Calculated properties

## Cu3SF in Amm2
r2SCAN+rVV10 results
crystal density: 4.92 g/cm³
signed distance to the hull of all other phases (positive above): 176 meV atom⁻¹
energy of cohesion: 3.79 eV/atom

## Be2W2C3 in No. 194, (0001) facet
r2SCAN results
work function φ: 3.43 eV

## TiCrPt2O6 in No. 65
r2SCAN+U results
crystal density: 8.60 g/cm³
signed distance to the hull of all other phases (positive above): 142 meV atom⁻¹
total density of states (TDOS) at EF: 0.24 per eV per atom

## CaCuO2 in P4/mmm
r2SCAN results
B0: 137 GPa
experiment: bulk modulus = 96 GPa

## orthorhombic MnGeN2, (110) facet
r2SCAN results
valence band maximum below the vacuum level: 4.30 eV

## AuGeNbO5 in No. 29
r2SCAN results
V/N: 11.5 Å3/atom

## ScCsO2 in No. 122
r2SCAN+rVV10 results
crystal density: 4.29 g/cm³
signed distance to the hull of all other phases (positive above): -3 meV atom⁻¹
energy of cohesion: 5.64 eV/atom

## YLaO3 in No. 8
r2SCAN results
V/N: 15.4 Å3/atom

## ScNi2Al in P63/mmc
r2SCAN results
net spin moment: 0.00 Bohr magnetons per atom

## NpTl2O6 in No. 60
r2SCAN results
calculated band gap: 1.29 eV

## AlGe3N5 in No. 8
r2SCAN results
net spin moment: 0.00 Bohr magnetons per atom

## Ti2NiTe5 in No. 166
r2SCAN+rVV10 results
V/N: 25.7 Å3/atom